Calculated properties

| Crystal | Symmetry | System | Functional | Theoretical band gap [eV] | expt. |
|---|---|---|---|---|---|
| wurtzite GaN | P63mc | +3% biaxial strain in the (0001) plane, other dimensions held | PBE | 1.28 | unstrained GaN (wurtzite, P63mc): band gap = 3.51 eV (2 K) |